DFT results

compound & system & method & calculated smallest direct gap [eV] & energy relative to the unstrained cell [meV/atom] & mean in-plane stress, positive in tension [GPa] & expt. \\
\hline
CuAu-type copper indium sulfide & ε$_{biax}$ = +1% in the (001) plane, all other strains zero & HISS & 1.750 & 2.140 & 1.578 & unstrained CuInS2 (I-42d): band gap = 1.56 eV (powder, optical transmission) \\